Computed values

HSEsol predicts that Ti<sub>3</sub>Ru<sub>3</sub>IrPt<sub>2</sub>Sn<sub>3</sub> in Imm2, #44 has a volume of 15.3 Å³/atom. r2SCAN+D3(BJ) gives chloranil (C<sub>6</sub>Cl<sub>4</sub>O<sub>2</sub>) (at 4.5 GPa) a calculated band gap of 1.07 eV. HSE06 predicts that Nb4MoSi3C8 in P3m1 has a calculated band gap of 0.00 eV. r²SCAN gives beta-Cr2N in P-31m a volume of 9.6 Å³/atom. When it is measured, the volume is 9.97 Å³/atom (diffraction). r²SCAN gives pavonite (AgBi<sub>3</sub>S<sub>5</sub>) (+3% biaxial strain in the (100) plane) an electron effective mass of 0.29 m_e. GAM predicts that RuNiAl<sub>2</sub> in P4/mmm, #123 has a volume of 12.8 Å³/atom. LDA predicts that K3MnCl5 in I4/mcm (spins ferromagnetic) (remark: doubtful: it includes the strain energy of another functional's geometry) has a formation energy of -1.74 eV/atom. HSE12s gives CuCr2Te4 in Fd-3m (spins up-up-down-down) a largest spin moment on one atom of 3.283 μB. Experimentally, CuCr2Te4 (spinel, Fd-3m) has an ordered moment of 1.982 μB (for Cr, 298 K, B site). r²SCAN gives ScAgV<sub>2</sub>O<sub>7</sub> in C2, #5 an electron effective mass of 2.00 m_e. HSE06 predicts that Pd<sub>5</sub>Cu<sub>3</sub> in P4/mmm, #123 has a volume of 13.9 Å³/atom. PET-OMat-S (machine-learned potential) gives Nb<sub>3</sub>Al<sub>4</sub> in I4/mmm, #139 a lowest optical phonon at the zone centre (negative if imaginary) of 93.31 cm⁻¹. PBEsol gives Ca<sub>4</sub>Ir<sub>2</sub>RhPtN<sub>4</sub> in Fmmm, #69 a volume of 16.2 Å³/atom. vdW-DF-C09 gives AuAl<sub>2</sub>S<sub>3</sub>I in Cm, #8 (remark: doubtful: it includes the strain energy of another functional's geometry) a formation energy of -0.86 eV/atom. PBEsol predicts that MnPtFe<sub>6</sub> in P-6m2, #187 (remark: doubtful) has a lowest optical phonon at the zone centre (negative if imaginary) of 132.5 cm⁻¹. PBEsol predicts that RbMnSe<sub>2</sub> in C2/c, #15 has a volume of 28.7 Å³/atom. HSE06 gives strontium monoxide in P6<sub>3</sub>/mmc, #194 (+2% biaxial strain in the (11-20) plane) a calculated smallest direct gap of 4.404 eV, a median energy of the optical transitions of 10.27 eV, an energy relative to the unstrained cell of 7.789 meV/atom and a mean in-plane stress, positive in tension of 3.772 GPa. As measured, unstrained SrO (NaCl type, Fm-3m) has a smallest direct gap of 5.79 eV (single crystal, 2 K, direct gap at X point).